Computed values

CaC2O4 (No. 136); r²SCAN+rVV10; average volume per atom 12.4 Å³/atom
InTlRb2H4 (No. 59); HSE; average volume per atom 24.4 Å³/atom
InTlO2 (No. 166); r²SCANh; average volume per atom 15.3 Å³/atom
antiferrodistortive TiEuO3; GGA-PBE; bulk modulus B0 176 GPa [observed: bulk modulus = 190.3 GPa (powder, 295 K, synchrotron diffraction in a diamond anvil cell)]